Computed values

Calculations on Co<sub>4</sub>Cr<sub>3</sub> [I4/mmm] with optPBE-vdW yield a net spin moment of 0.98 μB/atom.
With GGA-PBEsol, we obtain for MgZrHg [P4/nmm] a mean atomic volume of 21.0 Å^3/atom.
Calculations on SnAl<sub>2</sub>MgO<sub>6</sub> [P-3m1] with rev-vdW-DF2 yield a mean atomic volume of 11.3 Å^3/atom.
With GGA-PBEsol, we obtain for PdRhFe [P4/nmm] a net spin moment of 1.04 μB/atom.
Calculations on magnesium indium selenide [P-42m] with MS-B86bl yield a CBM effective mass of 0.17 m_e.
With GGA-PBEsol, we obtain for B2 InRh an electronic DOS in a window of about ±0.2 eV centered on the Fermi energy of 0.608 states/eV per atom and a Fermi-surface average of v<sub>F</sub> of 3.809 10⁵ m/s.
With PET-OMat-S (machine-learned potential), we obtain for Zn<sub>2</sub>Ru<sub>2</sub>LaC [P4/mmm] an elastic stiffness coefficient c<sub>44</sub> of 70.32 GPa, a ν<sub>H</sub> of 0.254, a polycrystalline P-wave velocity of 5.535 km s⁻¹, a transverse elastic wave velocity in the polycrystal of 3.180 km s⁻¹ and an elastic Debye temperature θ<sub>D</sub> of 416.6 K.
Calculations on Al<sub>2</sub>ZnMg<sub>3</sub>P<sub>2</sub>N<sub>8</sub> [P1] with HSE yield a computed minimum vertical band gap of 4.597 eV.
Calculations on PdMoNb<sub>6</sub> [Cmmm] with MACE-MPA-0 (machine-learned potential) yield a Hill-averaged shear modulus G<sub>H</sub> of 50.68 GPa, a Hill-averaged Young's modulus of 139.9 GPa, a ν<sub>H</sub> of 0.381, a polycrystalline P-wave velocity of 5.394 km s⁻¹, a transverse elastic wave velocity in the polycrystal of 2.369 km s⁻¹ and an elastic Debye temperature θ<sub>D</sub> of 306.9 K.
Experimentally, Ba2In2O5 (Ima2) has an optical gap of 2.94 eV (at an unstated temperature, by diffuse reflectance spectroscopy, on a polycrystal). Calculations on brownmillerite barium indate (-1% uniaxial strain parallel to [010]) with r2SCAN+D3(BJ) yield a computed band-gap energy of 1.38 eV.
As measured, Ni0.2Mn0.8Al (alloy, Pm-3m) has a saturation moment per atom of 0.62 μB (4 K, vibrating sample magnetometry). Calculations on Al<sub>5</sub>NiMn<sub>4</sub> [P4/mmm] with HLE17 yield a net spin moment of 1.23 μB/atom.
Calculations on MoSTe [P6<sub>3</sub>mc] with optB88-vdW yield a mean atomic volume of 22.1 Å^3/atom.
With MACE-MPA-0 (machine-learned potential), we obtain for Hf<sub>4</sub>C<sub>3</sub>Se [Cmmm] (remark: without LO-TO splitting) a top zone-centre optical mode of 558 cm^-1.
Calculations on YPd2Al [P63/mmc] (+1% biaxial strain in the (0001) plane) with HSE yield a computed band-gap energy of 0.00 eV.
Calculations on Sn<sub>3</sub>In<sub>5</sub>AuAg<sub>3</sub> [Cm] with HSE yield a computed band-gap energy of 0.00 eV.
Experimentally, La3Ni2O6 (I4/mmm) at ambient pressure has a = 3.969, c = 19.315 Å (298 K, diffraction). Calculations on T′-type La326 (under 2 GPa) with r²SCAN yield an a of 3.918 Å, a unit cell dimension c of 19.39 Å, a density of 7.032 g/cm³, a mean nearest-neighbour distance of 2.152 Å, a shortest Ni–neighbor distance in the first coordination shell of 1.959 Å and a longest Ni–neighbour distance in the first coordination sphere of 1.959 Å.